{"compound": "Mg2GeO4", "space_group": "C2/m, #12", "system": "lattice fixed to that of Mg2SnO4", "method": "DFT-HSE06", "remark": "doubtful: a control may not isolate what it is meant to, or may not be quite as described", "strong-absorption edge at α = 10 × 10⁴ cm⁻¹ [eV]": 5.478, "reflectance R at λ = 589 nm [%]": 7.253, "refractive index at 589 nm": 1.737, "refractive index at 193 nm": 2.002, "imaginary part of the refractive index at 193 nm": 0.281, "measured": "unstrained Mg2GeO4 (Fd-3m): refractive index = 1.769 (powder, at 589 nm, grain immersion in white light)"}
{"compound": "Sc6In2ON", "space_group": "P4/mmm, #123", "method": "DFT-PBEsol", "density of states within about 0.2 eV of the Fermi energy [states/eV per atom]": 0.546, "Hill shear modulus [GPa]": 81.32, "aggregate Young's modulus Y (VRH) [GPa]": 196.1, "C11 [GPa]": 219.9, "C12 [GPa]": 57.02, "C13 [GPa]": 57.27}
{"compound": "FeNi9Zn2", "space_group": "P4/mmm, #123", "system": "under 5 GPa", "method": "DFT-PBEsol", "average volume per atom [Å^3/atom]": 10.5}
{"compound": "CoAg2Cu2", "space_group": "I4/mmm, #139", "method": "PET-OMat-S (machine-learned potential)", "remark": "without LO-TO splitting", "top zone-centre optical mode [cm-1]": 235}
{"compound": "UGeSe", "space_group": "I4/mmm, #139", "method": "LDA+SOC", "net magnetic moment μ [μB per atom]": 0.38}
{"compound": "Co4Cu5Ni", "space_group": "P2/m, #10", "system": "uniaxial [100] strain of +1.6%", "method": "DFT-r2SCAN", "unit cell dimension a [Å]": 4.558, "b lattice parameter [Å]": 2.432, "unit-cell parameter c [Å]": 10.41, "theoretical density [g/cm^3]": 9.001, "mean nearest-neighbor separation [Å]": 2.429, "minimum first-shell coordination distance d_min of Cu [Å]": 2.432}
{"compound": "Cr3Au5", "space_group": "Cmmm", "method": "DFT-PBEsol", "remark": "not the ground state", "longest Cr–X distance (X = first-shell neighbor) [Å]": 3.132}
{"compound": "Li2MnBr5", "space_group": "Cm", "method": "DFT-HSE06", "theoretical band gap Eg [eV]": 1.71}
{"compound": "PbLiSeF", "space_group": "P4/nmm, #129", "method": "DD-PBE0", "theoretical minimum direct band gap [eV]": 2.229}
{"compound": "ScNiGa", "space_group": "P-62m, #189", "method": "PET-OMat-S (machine-learned potential)", "remark": "without LO-TO splitting", "top zone-centre optical mode [cm-1]": 248}
{"compound": "ScHfRuIn", "space_group": "P4mm, #99", "method": "PET-MAD-S 1.6 (machine-learned potential)", "remark": "doubtful: it relaxed to a cell whose proportions differ from the given one's by over 8%", "average volume per atom [Å^3/atom]": 19.8}
{"compound": "TiTaRu2Al4", "space_group": "P4mm, #99", "method": "PET-OMat-S (machine-learned potential)", "Hill shear modulus [GPa]": 56.37, "aggregate Young's modulus Y (VRH) [GPa]": 146.1, "C11 [GPa]": 178.0, "C12 [GPa]": 84.89, "C13 [GPa]": 92.75, "C33 [GPa]": 174.7}